DFT (r2SCAN) run on Fe8CoRhPt2 in C2/m finished: average distance from Rh to its 14 nearest neighbors = 2.744 Å, average distance from Co to its 14 nearest neighbors = 2.716 Å
DFT (r2SCAN) run on Sc4Rh3Cu in P4/mmm, (110) surface plane, 6.7-Å-thick slab finished: mean nearest-neighbour (NN) spacing = 2.700 Å, extent of the slab's atomic coordinates along the surface normal = 4.643 Å, shortest interatomic distance = 2.606 Å
rVV10 run on ZrS2 in R-3m, sheet, 2 layers thick finished: theoretical minimum direct energy gap = 1.650 eV
DFT (r2SCAN) run on Sr4CdInSnSi in Cm finished: average distance from Si to its 2 nearest neighbors = 2.733 Å, average distance from Sn to its 2 nearest neighbors = 2.962 Å
DFT (r2SCAN) run on HfMoGe in P31m, W_Hf, substitution level 1/9 finished: cell parameter a = 7.108 Å, cell length c = 3.453 Å, average nearest-neighbor distance at the 11-coordinate dopant site = 2.857 Å, ΔV_atom/V_atom = -1.321 %
DFT (r2SCAN) run on Ta8Ru in I4/mmm, (100) surface plane, 9.7-Å-thick slab finished: work function φ = 3.92 eV
DFT (r2SCAN) run on FePd6Zn5 in C2/m, (100) surface, 19.6 Å film finished: surface energy per unit area = 1.34 J/m2
PBEsol+DMFT run on Co2Pt6Ni in Fmmm finished: largest long-lived d-shell local moment in the paramagnetic state = 1.525 μ_B, maximum instantaneous local moment of a d shell = 1.898 μ_B, mass enhancement factor = 2.479
DFT-PBEsol run on In3P2As in P6_3mc, neutral V_P (site 1 of 2), simulation box of 36 atoms (remark: doubtful) finished: total magnetization of the cell = 0.248 μ_B, largest local spin magnetic moment μ_spin = 0.025 μ_B
DFT-PBEsol run on CaCoMnGe2 in I-4m2, (100) surface plane, 5.9-Å-thick slab (remark: doubtful) finished: spin polarization around the Fermi energy = -13.47 %
DFT-PBEsol run on CaCuP in P6_3/mmc, Ge_P, doped with 25% germanium finished: near-Fermi-level density of states (DOS, window half-width ≈ 0.4 eV) = 0.199 states/eV per atom
hybrid DFT (HSE06) run on HfRu3C in Pm-3m, neutral V_Ru, 40-atom supercell, elemental reference states (remark: doubtful: it includes the strain energy of another functional's geometry) finished: ΔE_f = 2.35 eV
PBEsol+DMFT run on Pt3Ni5 in Cmmm, neutral V_Pt (next to 10 Ni and 2 Pt), simulation box of 32 atoms finished: largest long-lived d-shell local moment in the paramagnetic state = 0.438 μ_B, maximum instantaneous local moment of a d shell = 1.069 μ_B
PBEsol+U run on Pd5Cu5B2 in F-43m, neutral O_i, simulation box of 24 atoms finished: near-Fermi-level density of states (DOS, window half-width ≈ 0.4 eV) = 0.306 states/eV per atom
DFT-PBEsol run on Ba2IrAu in R3m finished: near-Fermi-level density of states (DOS, window half-width ≈ 0.4 eV) = 0.759 states/eV per atom
DFT (r2SCAN) run on 2H-ScCuO2 in P63/mmc, Pb substituting for Cu, 1 in 8 finished: cell parameter a = 3.212 Å, cell length c = 11.66 Å, average nearest-neighbor distance at the 2-coordinate dopant site = 2.266 Å, ΔV_atom/V_atom = 2.382 %
DFT (r2SCAN) run on Hf2MoRu in P4/mmm, neutral B_i, 32-atom supercell, elemental reference states finished: ΔE_f = 0.00 eV
DFT (LDA) run on MoOBr4 in I4, neutral V_O, simulation box of 30 atoms (remark: doubtful: the run may have ended in a false, metastable or unconverged electronic or spin state) finished: total magnetization of the cell = 0.000 μ_B, largest local spin magnetic moment μ_spin = 0.002 μ_B
DFT (r2SCAN) run on ZrTiSi2Se2 in P4mm, neutral V_Zr, 48-atom supercell, elemental reference states finished: ΔE_f = 4.86 eV
r2SCAN+rVV10 run on MgAu3Cu in C2/c finished: near-Fermi-level density of states (DOS, window half-width ≈ 0.4 eV) = 0.282 states/eV per atom
HSE12 run on Sr2CuGaO3S in P4/nmm finished: theoretical minimum direct energy gap = 2.474 eV; vs experiment: band gap = 2.43 eV (powder, diffuse reflectance)
vdW-DF run on Co3CuAl in P2/m finished: net spin moment = 0.72 μB/atom
rVV10 run on Sc4IrCo2 in R-3m finished: near-Fermi-level density of states (DOS, window half-width ≈ 0.4 eV) = 0.628 states/eV per atom
hybrid DFT (HSE06) run on Al5NP4 in I-4 finished: cell volume per atom = 17.9 Å³ per atom
DFT-PBEsol run on Hf2V2C3 in C2/m finished: near-Fermi-level density of states (DOS, window half-width ≈ 0.4 eV) = 0.409 states/eV per atom
DFT-PBEsol run on L12 CrPt3 in Pm-3m, Ca substituting for Cr, 1 in 8 (remark: doubtful) finished: total magnetization of the cell = 17.47 μ_B
r2SCAN-L run on In8Al2As8BiSb in Pm finished: formation energy = -0.31 eV per atom
HISS run on Ta2Mo in P4/mmm finished: near-Fermi-level density of states (DOS, window half-width ≈ 0.4 eV) = 0.746 states/eV per atom
DFT (r2SCAN) run on TiAlV2C4 in C2/m, (010) surface, 4.4 Å film (remark: doubtful: the cells may differ in a second way, such as a distortion that only some of them made, so their differences needn't come from the stated change) finished: extent of the slab's atomic coordinates along the surface normal = 3.433 Å
DFT-PBEsol run on FeCoNi5Pt in Immm finished: near-Fermi-level density of states (DOS, window half-width ≈ 0.4 eV) = 1.167 states/eV per atom, spin polarization around the Fermi energy = -65.00 %, VRH shear modulus G = 113.2 GPa, Young's modulus (Voigt–Reuss–Hill average) = 292.6 GPa, highest Γ-point phonon frequency of the simulation cell = 299.7 cm^-1, largest local spin magnetic moment μ_spin = 2.896 μ_B
hybrid DFT (HSE06) run on VMoN2 in P-6m2, (11-20) surface plane, 8.4-Å-thick slab finished: work function φ = 4.62 eV
r2SCAN+SOC run on BeGeN2 in I-42d finished: theoretical minimum direct energy gap = 3.856 eV; vs experiment: BeGeN2 (Pmc21): band gap = 4.9 eV (powder, diffuse reflectance)